Simulation summary

1. copper indium oxide (Cu3InO3) in P-1, triclinic: DFT-r2SCAN calculated band gap Eg 0.34 eV
2. NaMgSb in P4/nmm: HSEsol calculated band gap Eg 1.57 eV
3. CrN (chromium nitride) in P6_3/mmc, hexagonal: DFT-HSE06 calculated band gap Eg 2.46 eV
4. antiperovskite MgNi3C: DFT-PBEsol calculated band gap Eg 0.00 eV; vs experiment: band gap 0 eV (a metal, no gap)